DFT results

Al3PAs2 in P3m1, No. 156, at the lattice parameters of Ga3PAs2 by B3LYP => computed smallest direct gap 3.270 eV
SnGeSi14 in P-42m, No. 111, under biaxial strain of +1.6% in the (001) plane by HSE06@PBE => computed smallest direct gap 0.763 eV
In2Ga2Se3Te in P3m1, +1.2% shear strain between [11-20] and [0001] by hybrid DFT (HSE06) => computed smallest direct gap 0.598 eV
Hf3Si3N8 in Pm, No. 6, at the lattice parameters of Ge3Si3N8 by PBE0@PBE => computed smallest direct gap 3.558 eV
NaCl-type sodium bromide by GW (G0W0 from PBE) => computed smallest direct gap 6.676 eV; vs expt.: band gap 7.5 eV (NaCl structure, approximate value)
YInN2 in C2/m by revTPSS => computed smallest direct gap 0.622 eV
Ge2SSe in Pmn21 by hybrid DFT (HSE06) => computed smallest direct gap 1.746 eV; vs expt.: Ge2SSe (alloy, Pnma): smallest direct gap 1.38 eV (polarised absorption and photoreflectance)
ZrSi2O6 in C222, No. 21, at the lattice parameters of GeSi2O6 by HSE06@PBE => computed smallest direct gap 6.449 eV
copper indium aluminum oxide Cu2InAlO4 in P2/m, No. 10 by GW (G0W0 from PBEsol) => computed smallest direct gap 2.369 eV
zinc-blende gallium arsenide in F-43m, No. 216 by GW (G0W0 from PBE) => computed smallest direct gap 0.955 eV; vs expt.: band gap 1.43 eV (sphalerite, at Γ)
HZO in Pc, No. 7 by hybrid DFT (HSE06) => computed smallest direct gap 5.928 eV
beta-rhenium tetrachloride, +1% [001] uniaxial strain by PBE+D3(BJ) => computed smallest direct gap 0.345 eV